Calculated properties

Within r2SCAN+D3(BJ), a sheet of W2Se3Te (space group C2/m) (1 layer) is found to have a mean electron effective mass of 0.38 m_e.
Within DFT-r2SCAN, Pt3Ge2 (space group Cmcm, #63) is found to have a density of states within about 0.4 eV of the Fermi level of 0.363 states/eV per atom.
Within SevenNet-l3i5 (machine-learned potential), PbSO3 (lead(II) sulfite) (space group Pnma, #62) is found to have a volume of 15.5 Å³/atom. Experimentally, PbSO3 (P21/m) has a volume of 14.77 Å³/atom (diffraction).
A neutral S interstitial in Rb4VS4 (space group P-43m) (36-atom cell, from the pure elements) was studied in DFT-PBE, where its formation energy equals 0.36 eV.
SnSi3C4 (space group P-43m, #215) was studied in PBE+rVV10L (remark: doubtful: it includes the strain energy of another functional's geometry), where its formation energy equals 0.07 eV/atom.
Within DFT-PBEsol, the (101) surface of RuNiSi4 (space group P4/mmm) (12.7 Å film) (remark: doubtful: the cells may differ in a second way, such as a distortion that only some of them made, so their differences needn't come from the stated change) is found to have a surface energy of 1.16 J/m2.
A (001) slab of MgSiO3 (magnesium metasilicate) (space group C2/m, #12) (22.2 Å thick layer) was studied in MACE-MPA-0 (machine-learned potential), where its surface energy equals 1.38 J/m2.
The (110) surface of VNbO4 (space group I41md) (9.4 Å film) was studied in WC, where its net magnetic moment equals 0.33 μB/atom.
Hf2Ni8As3P (space group Amm2) was studied in PET-OMat-S (machine-learned potential), where its transverse speed of sound in a polycrystal equals 2.581 km/s and its elastic Debye temperature equals 366.7 K.
Within rev-vdW-DF2, a (010)-cut slab of NiSi2P3 (around 11 Å in thickness, indices relative to the ordered structure's axes, outermost P exchanged for As) is found to have a work function of 5.23 eV.
TlGaTe2 (thallium gallium telluride) (space group I4/mcm, #140) was studied in DFT-PBEsol, where its lattice constant a equals 8.351 Å, its lattice constant c equals 6.765 Å, its density equals 7.453 g/cm³, its mean distance to the nearest neighbour equals 2.836 Å and its mean distance from Te to its 2 nearest neighbours equals 2.654 Å. Experimentally, it has a = 8.43, c = 6.858 Å (TlSe type, 298 K, X-ray powder diffraction).
Ga2AlAs3 (space group Cc, #9) was studied in PBEsol+D3, where its mean electron effective mass equals 0.09 m_e.
Cd_Li in antifluorite lithium sulphide (space group Fm-3m, #225) (1 out of 32) was studied in SCAN, where its net spin moment of the cell equals 1 μB and its largest spin moment on one atom equals 0.181 μB.
The (001) surface of rock-salt ZnO (space group Fm-3m) (10.7 Å film) was studied in PBE+D3(BJ), where its surface energy equals 0.99 J/m2.
the InAl3As4 (100) surface (space group I4/mmm, #139) (10.7 Å thick layer) was studied in MACE-MPA-0 (machine-learned potential), where its surface energy equals 0.24 J/m2.
Within DFT (LDA), the (001) surface of Pt2Ni3Cu (space group P2/m) (12.5 Å film) is found to have a surface energy of 1.98 J/m2.